With PET-OMAD-S (machine-learned potential), we obtain for ZnO (space group F-43m) (remark: without LO-TO splitting) a highest phonon wavenumber at q = 0 (without LO–TO splitting) of 380 cm⁻¹. As measured, ZnO (P63mc) has a highest zone-centre phonon of 552 cm⁻¹ (the silent B1 mode, at 10 K, by inelastic neutron scattering, on a single crystal). With PET-OMat-S (machine-learned potential), we obtain for YRuAl₂ (space group Cmcm) (remark: without LO-TO splitting) a highest phonon wavenumber at q = 0 (without LO–TO splitting) of 327 cm⁻¹. With PET-MAD-S 1.6 (machine-learned potential), we obtain for ordered PbS₀.₂₅Se₀.₅Te₀.₂₅ (space group P4/mmm) (remark: without LO-TO splitting) a highest phonon wavenumber at q = 0 (without LO–TO splitting) of 184 cm⁻¹. Calculations on SrCu₂O₃ (space group Pmmn) (-0.5% [001] uniaxial strain) with DFT (r2SCAN) (remark: doubtful: the result may have an error that comes from the set-up or the analysis; without LO-TO splitting) yield a highest phonon wavenumber at q = 0 (without LO–TO splitting) of 595 cm⁻¹. Calculations on ordered Hf₀.₅Ti₀.₅N (space group Pmma) with PET-OMAD-S (machine-learned potential) (remark: without LO-TO splitting) yield a highest phonon wavenumber at q = 0 (without LO–TO splitting) of 717 cm⁻¹. With DFT-PBEsol, we obtain for CsBaN₃O₆ (space group R3) (lattice fixed to that of CsCaN₃O₆) (remark: without LO-TO splitting) a highest phonon wavenumber at q = 0 (without LO–TO splitting) of 1371 cm⁻¹. Calculations on WMo₈ (space group I4/mmm) with EAM (force field) (remark: without LO-TO splitting) yield a highest phonon wavenumber at q = 0 (without LO–TO splitting) of 256 cm⁻¹. With rigid-ion Morse (force field), we obtain for ordered Zr₀.₅Ti₀.₅GeO₄ (space group Immm) (remark: without LO-TO splitting) a highest phonon wavenumber at q = 0 (without LO–TO splitting) of 1006 cm⁻¹.